Computed values

DFT-r2SCAN predicts that Ba4AlFeNb2O12 (Amm2, orthorhombic) (under uniaxial strain of +3% in the [010] direction) has a net magnetic moment of 0.25 μB per atom. PBE+D3(BJ) gives Mo3ReS4Se4 (P3m1, trigonal) (-1.5% equibiaxial strain in (0001)) a net magnetic moment of 0.04 μB per atom. DFT (LDA) gives ordered MnCo2In0.5Al0.5 (R-3m, rhombohedral) a net magnetic moment of 1.03 μB per atom. In the lab, unstrained Fe0.5Ni0.5 (alloy, Fm-3m) shows a saturation moment per atom of 1.69 μB (experimental value quoted from Swartzendruber et al.). DFT-r2SCAN predicts that L10 NiFe (-2% equibiaxial strain in (001)) has a net magnetic moment of 1.68 μB per atom. DFT-PBE predicts that Zr2Mn12As7 (P-6) has a net magnetic moment of 1.29 μB per atom. DFT-PBEsol predicts that a two-dimensional crystal of SbVSe4 (in-plane uniaxial ε = -0.8%, ⊥ shortest lattice translation) has a net magnetic moment of 0.03 μB per atom. WC predicts that a two-dimensional crystal of SnVS2Se2 has a net magnetic moment of 0.09 μB per atom. rev-vdW-DF2 gives Cu3Fe3SSe5 (P3m1) (+2% biaxial strain in the (0001) plane) a net magnetic moment of 0.64 μB per atom. DFT-PBEsol gives BaFe2S4 (P6322, hexagonal) (under uniaxial strain of -2% in the [11-20] direction) a net magnetic moment of 0.00 μB per atom. DFT-PBEsol gives Co2Ni3Cu3 (P4mm, tetragonal) (remark: doubtful) a net magnetic moment of 0.58 μB per atom. DFT-PBE gives Y3Ni2GeSi (Pbcm) a net magnetic moment of 0.00 μB per atom. DFT (LDA) predicts that FeNiSbBr (P3m1) has a net magnetic moment of 0.50 μB per atom.